1. PdTe5 [P2/m], shear strain of +5.4% between the [100] and [010] directions: HISS lowest optical phonon at the zone centre (negative if imaginary) 26.90 cm⁻¹
2. KCaBiI6 [P312], biaxial ε∥ = -0.8%, (0001) plane: r2SCAN lowest optical phonon at the zone centre (negative if imaginary) 19.57 cm⁻¹, mean electronic relative permittivity 3.857, long-wavelength refractive index (mean over directions) 1.964, birefringence (extraordinary less ordinary index) -0.135
3. NbNiSn [F-43m], pressurized to 1.5 GPa: HSE06 lowest optical phonon at the zone centre (negative if imaginary) 201.2 cm⁻¹
4. ZnInAlS4 [I-4], biaxial ε∥ = -3%, (100) plane: r2SCAN lowest optical phonon at the zone centre (negative if imaginary) 91.88 cm⁻¹, mean electronic relative permittivity 5.205, long-wavelength refractive index (mean over directions) 2.281
5. Sr2Pd [Fm-3m]: PBEsol lowest optical phonon at the zone centre (negative if imaginary) 100.0 cm⁻¹
6. BaCdBO3F [P-6], keeping the BaZnBO3F lattice: PBEsol lowest optical phonon at the zone centre (negative if imaginary) 38.82 cm⁻¹, mean electronic relative permittivity 3.334, long-wavelength refractive index (mean over directions) 1.826, birefringence (extraordinary less ordinary index) -0.050
7. Ru2Al3 [I4/mmm]: PBEsol lowest optical phonon at the zone centre (negative if imaginary) 145.6 cm⁻¹
8. PbO [P63/mmc], keeping the BaO lattice: PET-OMat-S (machine-learned potential) lowest optical phonon at the zone centre (negative if imaginary) -211.3 cm⁻¹
9. Sc2Se3 [Pnma], biaxial ε∥ = +4.5%, (001) plane: HSE06 lowest optical phonon at the zone centre (negative if imaginary) 41.36 cm⁻¹
10. Ag3PS4 [P-43m]: BLYP lowest optical phonon at the zone centre (negative if imaginary) 15.28 cm⁻¹
11. PbLaKSeTe2 [Cmcm], keeping the PbLaAgSeTe2 lattice: r2SCAN lowest optical phonon at the zone centre (negative if imaginary) -35.89 cm⁻¹, mean electronic relative permittivity 10.20, long-wavelength refractive index (mean over directions) 3.194
12. Sc2SiGeS6 [R3]: rVV10 lowest optical phonon at the zone centre (negative if imaginary) 98.97 cm⁻¹
13. Heusler NbRu2Al: optB86b-vdW lowest optical phonon at the zone centre (negative if imaginary) 200.2 cm⁻¹
14. B4 MgSe: r2SCAN lowest optical phonon at the zone centre (negative if imaginary) 60.66 cm⁻¹, mean lattice thermal conductivity at 300 K 25.36 W/(m K), lattice thermal conductivity across the c axis at 300 K 24.21 W/(m K), lattice thermal conductivity along the c axis at 300 K 27.66 W/(m K), mean lattice thermal conductivity at 300 K with a single isotope of each element 28.07 W/(m K)
15. Pd3Cu2Ge [Cmmm], uniaxial strain ε = -3% along [010]: r2SCAN lowest optical phonon at the zone centre (negative if imaginary) 87.19 cm⁻¹
16. Ge2SSeTe2 [Imm2]: PBEsol lowest optical phonon at the zone centre (negative if imaginary) 38.48 cm⁻¹
17. NaIrSe2 [R-3m]: GAM lowest optical phonon at the zone centre (negative if imaginary) 83.56 cm⁻¹
18. β-Si3N4 [P63/m]: PBEsol lowest optical phonon at the zone centre (negative if imaginary) 174.1 cm⁻¹, mean lattice thermal conductivity at 300 K 155.8 W/(m K), lattice thermal conductivity across the c axis at 300 K 106.8 W/(m K), lattice thermal conductivity along the c axis at 300 K 253.8 W/(m K), mean lattice thermal conductivity at 300 K with a single isotope of each element 162.5 W/(m K); vs lab value: thermal conductivity = 30 W/(m K) (ceramic, hot-pressed, average of commercial grades), thermal conductivity = 69 W/(m K) (in the basal plane, 300 K), thermal conductivity = 180 W/(m K) (β, along c, individual grain in sintered ceramic, thermoreflectance microscopy)
19. Pd3Cu2 [R-3m], pressurized to 8 GPa: PBEsol lowest optical phonon at the zone centre (negative if imaginary) 65.82 cm⁻¹
20. Sr2Ir2AlSi [P4mm], biaxial ε∥ = -3%, (001) plane: HSE12 lowest optical phonon at the zone centre (negative if imaginary) 96.03 cm⁻¹
21. K2Li2HfTe4 [C222]: r2SCAN lowest optical phonon at the zone centre (negative if imaginary) 31.90 cm⁻¹, mean electronic relative permittivity 4.419, long-wavelength refractive index (mean over directions) 2.102
22. HgPbSe [P3m1]: r2SCAN lowest optical phonon at the zone centre (negative if imaginary) 45.80 cm⁻¹
23. AlB5P5As [Pm], uniaxial strain ε = +1% along [010]: r2SCAN lowest optical phonon at the zone centre (negative if imaginary) 72.90 cm⁻¹
24. In4P3As [Amm2]: r2SCAN lowest optical phonon at the zone centre (negative if imaginary) 48.68 cm⁻¹, mean lattice thermal conductivity at 300 K 39.30 W/(m K), mean lattice thermal conductivity at 300 K with a single isotope of each element 39.47 W/(m K)